Crystal & Space group & System & Functional & Remark & Result & experimental value \\
\hline
Hf2TiI6 & R-3m & - & r2SCAN+rVV10 & - & atomic volume 30 A^3/atom & - \\
CsRbSe & P41 & - & r2SCAN+rVV10 & - & D$_{calc}$ 3.75 g/cm³; decomposition energy (negative if stable) 95 meV/atom; atomization energy per atom 2.63 eV/atom & - \\
Mn2O3 & C2/m & - & r2SCAN+rVV10 & - & atomic volume 11 A^3/atom & Mn2O3 (Ia-3): volume = 10.45 Å³/atom (diffraction) \\
CuO$_8$ScW$_2$ & P$\bar{1}$, triclinic & temperature: 1200 & PET-MAD corrected by r2SCAN, by classical dynamics at 300 K & - & α$_L$(300 K) from MD with a DFT-corrected MLIP 7.6 ppm/K & - \\
FeKO$_2$ & Pna2$_1$, orthorhombic & transition: Néel & r2SCAN linear response & - & Weiss temperature from linear-response exchange parameters -1467 K; magnon bandwidth from linear-response theory 177 meV; magnon velocity from linear response 54.2 km s⁻¹ & - \\
rhombohedral FOY & R$\bar{3}$m, rhombohedral & - & an optimally tuned hybrid (PBE-based) & - & tuned fraction of short-range exact exchange 27.5 %; spread Ω of the Wannier function used in the optimal tuning 2.36 Å² & - \\
BC$_2$N$_2$Rh & P$\bar{4}$m2, tetragonal & - & DFT (r2SCAN) & - & D$_{calc}$ 5.28 g/cm³; decomposition energy (negative if stable) 472 meV/atom; atomization energy per atom 6.06 eV/atom; density of states at the Fermi energy 0.01 per eV per atom & - \\
B$_4$CaCo$_4$ & P4$_2$/n, tetragonal & - & DFT (r2SCAN) & - & atomic volume 10 A^3/atom & - \\
Mn$_3$O$_4$ & C2/c, monoclinic & - & r2SCAN+U & - & total magnetic moment per atom 0.0 μB per atom & Mn3O4 (body-centred tetragonal, I41/amd): saturation moment per atom = 0.264 μB \\
CuGa$_4$NiS$_8$ & P$\bar{4}$, tetragonal & - & DFT (r2SCAN) & - & largest atomic magnetic moment 1.38 μ_B; magnetization 0.00 T; energy of the lowest non-ferromagnetic order relative to the ferromagnetic state -77 meV per magnetic atom & - \\
CuLuO$_2$ & P6$_3$/mmc, hexagonal & - & DFT-PBE & - & enthalpy of formation -2.3 eV/atom & - \\
Na3FeO4 & P21 & - & DFT-PBE & - & largest atomic magnetic moment 1.95 μ_B; magnetization 0.29 T; energy of the lowest non-ferromagnetic order relative to the ferromagnetic state 1 meV per magnetic atom & - \\
NaScSe$_2$ & R$\bar{3}$m, rhombohedral & - & derived from r2SCAN and from the RPA on formation and cohesion (on PBE's orbitals) & - & RPA correction to the formation energy 0.03 eV/atom & - \\
CsF$_5$Tl$_4$ & Cmcm, orthorhombic & - & DFT (r2SCAN) & - & D$_{calc}$ 7.43 g/cm³; decomposition energy (negative if stable) 44 meV/atom; atomization energy per atom 3.37 eV/atom & - \\
Cl$_6$Cs$_2$Po & Fm$\bar{3}$m, cubic & - & r2SCAN with spin-orbit coupling & - & electronic band gap E$_g$ at the r²SCAN+SOC level 2.48 eV & - \\
BaMg$_2$P$_2$ & P$\bar{3}$m1, trigonal & - & derived from diffusion Monte Carlo on cohesion (with LDA's fixed nodes, against r2SCAN) & - & DMC lowering of the cohesive energy 0.10 eV/atom & - \\
Ba$_2$MoO$_6$Sc & Fm$\bar{3}$m, cubic & - & DFT-PBE & - & atomic volume 14 A^3/atom & - \\
H$_3$MnO$_4$Tl & C2, monoclinic & - & r2SCAN+U+rVV10 & - & D$_{calc}$ 5.51 g/cm³; decomposition energy (negative if stable) 43 meV/atom & - \\
Au$_4$MgSn$_5$ & C2/m, monoclinic & - & DFT (r2SCAN) & - & atomic volume 24 A^3/atom & - \\
Ni6GaAl & P4/mmm & - & DFT (r2SCAN) & - & D$_{calc}$ 8.45 g/cm³; decomposition energy (negative if stable) 0 meV/atom; atomization energy per atom 4.65 eV/atom; density of states at the Fermi energy 0.51 per eV per atom & - \\
Cu$_2$HgI$_4$ & I$\bar{4}$, tetragonal & - & DFT (r2SCAN) & - & enthalpy of formation -0.3 eV/atom & - \\
Al$_8$Mn$_3$O$_{18}$ & P$\bar{1}$, triclinic & - & r2SCAN+U & the magnetic order is undecided & largest atomic magnetic moment 2.62 μ_B; magnetization 0.40 T & - \\
F$_3$KOV & Aea2, orthorhombic & - & r2SCAN+rVV10 & - & D$_{calc}$ 2.80 g/cm³; decomposition energy (negative if stable) 70 meV/atom; atomization energy per atom 4.95 eV/atom & - \\
Ti2Fe3Si & R-3m & - & DFT (r2SCAN) & - & atomic volume 13 A^3/atom & - \\
Li$_2$O$_3$Ti & P3$_1$12, trigonal & - & DFT (r2SCAN) & - & bulk modulus B$_0$ 145 GPa & - \\
Be$_4$MoSY$_2$ & R$\bar{3}$m, rhombohedral & - & DFT (r2SCAN) & the magnetic order is undecided & largest atomic magnetic moment 0.24 μ_B; magnetization 0.03 T; magnitude of the spin polarization at the Fermi level 43 %; energy of the lowest non-ferromagnetic order relative to the ferromagnetic state 1 meV per magnetic atom & - \\
B$_2$CS & I$\bar{4}$2d, tetragonal & - & DFT (r2SCAN) & - & atomic volume 9 A^3/atom & - \\
filled skutterudite As$_{12}$Fe$_4$La & Im$\bar{3}$, cubic & - & DFT (r2SCAN) & - & D$_{calc}$ 7.31 g/cm³; decomposition energy (negative if stable) -19 meV/atom; atomization energy per atom 3.69 eV/atom; density of states at the Fermi energy 0.41 per eV per atom & - \\
Cr$_3$NbO$_8$ & P2, monoclinic & - & r2SCAN+U & - & total magnetic moment per atom 0.6 μB per atom & - \\
NaSi2N3 & Cmc21 & - & the RPA on formation and cohesion (on PBEsol's orbitals) & - & energy of formation from the elements within the RPA -1.11 eV/atom; cohesive energy in the random-phase approximation 5.13 eV/atom & - \\
CsCuF$_4$ & P$\bar{6}$2m, hexagonal & - & hybrid DFT (HSE06) & - & calculated minimum vertical gap between the valence and conduction bands 3.54 eV; D$_{calc}$ 4.40 g/cm³ & - \\
As$_3$KMn$_4$ & P4/mmm, tetragonal & - & DFT (r2SCAN) & - & total magnetic moment per atom 0.0 μB per atom & - \\